Simulation summary

Sr2MoTiO6 (P4/mmm) was studied in GGA-PBE (remark: doubtful: it includes the strain energy of another functional's geometry), where its formation energy from the elements equals -2.8 eV per atom. HfZrO$_{4}$ (Pc) (7.5 GPa) was studied in GGA-PBEsol, where its cell volume per atom equals 11 A^3/atom. Within AM05, B1 KI is found to have a calculated electronic band gap of 4.1 eV. In the lab, it shows a band gap of 6.3 eV (direct). RuB$_{2}$ (Pmmn) (uniaxially strained by -2.4% along [100]) was studied in LDA, where its DOS near E$_{F}$ (about ±0.2 eV) equals 0.197 states/eV per atom. K$_{3}$Mn$_{2}$FeO$_{6}$ (P$\bar{1}$) was studied in PBE+U, where its formation energy from the elements equals -1.9 eV per atom. YScN2 (Cm) was studied in PET-MAD-S 1.6 (machine-learned potential), where its compression modulus equals 161 GPa. Within GGA-PBE, Cd7SSe2Te4 (Cm) (-0.8% biaxial strain in the (001) plane) is found to have a cell length a of 32.12 Å, a cell length b of 4.492 Å, a length of lattice vector c of 6.442 Å, a ρ of 5.420 g/cm^3, an average nearest-neighbor distance ⟨d$_{NN}$⟩ of 2.702 Å and a shortest center-to-vertex distance in the S coordination polyhedron of 2.577 Å. Sr$_{2}$CaTi$_{2}$O$_{7}$ (I4mm) was studied in r²SCAN, where its harmonic average of the effective mass of holes over crystal directions equals 1.363 m0. Within r²SCAN, CaLaTa$_{2}$O$_{6}$ (Fm$\bar{3}$m) (remark: doubtful: it includes the strain energy of another functional's geometry) is found to have a formation energy from the elements of -3.0 eV per atom. CoAg (P$\bar{6}$m2) was studied in GGA-PBE, where its DOS near E$_{F}$ (about ±0.2 eV) equals 0.983 states/eV per atom, its Fermi-surface average of v$_{F}$ equals 3.472 10⁵ m/s, its degree of spin polarisation around E$_{F}$ equals -69.45 % and its largest local magnetic moment (spin contribution) equals 1.787 μ_B. SiO$_{2}$ (Pccn) (under biaxial strain of +1.6% in the (100) plane) was studied in GGA-PBEsol, where its calculated electronic band gap equals 5.5 eV. Measurements on unstrained SiO2 (amorphous) find a band gap of 8.9 eV (approximate). ferroelectric LiNbO3 (R3c) (started as R3c) was studied in GGA-PBEsol (remark: without LO-TO splitting), where its maximum zone-center phonon frequency (no LO-TO splitting) equals 877 1/cm. Experiment gives LiNbO3 (R-3) a highest zone-centre phonon of 738 cm⁻¹ (powder, Raman scattering). zinc-blende GaAs (F$\bar{4}$3m) (under biaxial strain of -1.5% in the (001) plane) was studied in GW (G0W0 from PBEsol), where its calculated electronic band gap equals 1.4 eV. When unstrained GaAs (cubic, F-43m) is measured, the band gap is 1.35 eV. BaNi$_{2}$AsSb (I4mm) was studied in GGA-PBE, where its lowest zone-centre optic mode frequency (negative when imaginary) equals 41.59 1/cm. Within r²SCAN, K$_{6}$ZnSe$_{4}$ (P6$_{3}$mc) (+1.5% biaxial strain in (0001), no Poisson relaxation) is found to have a m$_{e}$* of 0.32 m0. Within r²SCAN, SrMnO$_{3}$ (Pm$\bar{3}$m) (4.5 GPa) is found to have a magnetization M of 0.6 Bohr magnetons per atom. Within GGA-PBEsol, InScAlN$_{3}$ (P3m1) is found to have a m$_{e}$* of 0.25 m0. Within GGA-PBE, AlCu (P4/mmm) is found to have a cell length a of 2.861 Å, a length of lattice vector c of 3.303 Å, a ρ of 5.561 g/cm^3 and an average nearest-neighbor distance ⟨d$_{NN}$⟩ of 2.611 Å. When AlCu (body-centered orthorhombic) is measured, the density is 5.13 g/cm³. Within r2SCAN+rVV10, SnCuS$_{2}$ (P4mm) (2 GPa) is found to have a cell volume per atom of 20 A^3/atom. ScNb$_{3}$ (P2/m) was studied in GGA-PBE, where its cell volume per atom equals 19 A^3/atom. Within GGA-PBEsol, an atomically thin sheet of BiSbTe$_{3}$ is found to have a calculated minimum vertical band gap of 1.003 eV. InB$_{2}$N$_{3}$ (Cmc2$_{1}$) was studied in GGA-PBEsol (remark: without LO-TO splitting), where its maximum zone-center phonon frequency (no LO-TO splitting) equals 1034 1/cm. Pb$_{2}$ScNbO$_{6}$ (Amm2) was studied in GGA-PBEsol, where its formation energy from the elements equals -2.4 eV per atom. Within GGA-PBE, RuAsP (Pmn2$_{1}$) is found to have a θ$_{D}$ from the mean sound velocity of 533.2 K.